HSE06 gives K2NiF4-type Ca2O4Si (+0.8% [110] uniaxial strain) a calculated minimum direct band gap of 6.962 eV.
MS-PBEl predicts that rhombohedral Cd2S3SeSn2 [R3m] has a calculated minimum direct band gap of 0.463 eV.
GW (G0W0 from r2SCAN) predicts that orthorhombic ordered AlP0.25As0.75 [Pmm2] has a calculated minimum direct band gap of 2.230 eV.
MGGAC predicts that monoclinic CaK2S4Sn2 [C2/m] (under biaxial strain of +1.2% in the (100) plane) has a calculated minimum direct band gap of 1.657 eV.
HSE06 gives BaZrO3 [Imma] (on the lattice of SrZrO3) a calculated minimum direct band gap of 4.983 eV. Measurements on unstrained BaZrO3 (cubic perovskite, Pm-3m) find a smallest direct gap of 4.89 eV (UV-visible transmittance).
GW (G0W0 from HSE06) predicts that orthorhombic HgSTe2Zn2 [Imm2] (fixed Cd2HgSTe2 cell) has a calculated minimum direct band gap of 0.968 eV.
HSE06 predicts that In5AlAs2Sb4 [P3m1] (on the lattice of Ga5AlAs2Sb4) has a calculated minimum direct band gap of 0.675 eV.
HSE06 gives hexagonal SeSnTeZn [P63mc] a calculated minimum direct band gap of 1.304 eV.
M06-SX gives β-O3Te (+3% [0001] uniaxial strain) a calculated minimum direct band gap of 3.154 eV.
SCAN0 gives lithium niobate-type MgO3Ti a calculated minimum direct band gap of 6.401 eV. In experiments on MgO3Ti (geikielite, R-3), the band gap is 3.7 eV.
DD-PBE0 predicts that hexagonal O3PdSr [P6322] has a calculated minimum direct band gap of 3.921 eV.
HSE06 gives KTaF6 [R-3] a calculated minimum direct band gap of 8.693 eV.
HISS predicts that tetragonal As2HfPdSr [I-4m2] has a calculated minimum direct band gap of 0.782 eV.
PBEsol gives monoclinic AlAs4GaIn4P2 [Cm] a calculated minimum direct band gap of 0.176 eV.
RS-DDH predicts that In3P2As [P63mc] has a calculated minimum direct band gap of 0.836 eV.
PBE0 gives Cd3Sc3Sb3SeS2 [Cm] a calculated minimum direct band gap of 2.001 eV.
HSE06+D3 gives La2H2ClI3 [P3m1] (on the lattice of Y2H2ClI3) a calculated minimum direct band gap of 3.872 eV.
revM11 predicts that cubic BaO4Y2 [Fd-3m] (under biaxial strain of +0.75% in the (110) plane) has a calculated minimum direct band gap of 10.29 eV.
RS-DDH predicts that hafnon (HfO4Si) (sheared by +3% between the [110] and [001] axes) has a calculated minimum direct band gap of 8.400 eV.
HSE06 gives tetragonal Bi2Ca4O [I4/mmm] (sheared by +4.5% between the [100] and [001] axes) a calculated minimum direct band gap of 1.784 eV, an energy relative to the unstrained structure of 4.582 meV/atom and a shear stress τ of 1.225 GPa.
HSE06 gives Ba2AuN [R-3m] a calculated minimum direct band gap of 1.171 eV.
DD-RSH-CAM predicts that Ga5In3N8 [P3m1] has a calculated minimum direct band gap of 1.627 eV.
HSE06 gives trigonal As2Ca2Sr [P-3m1] (under biaxial strain of +2.4% in the (0001) plane) a calculated minimum direct band gap of 2.102 eV.
LDA gives AgCNS [R3m] (+0.5% uniaxial strain along [1-100]) a calculated minimum direct band gap of 2.424 eV.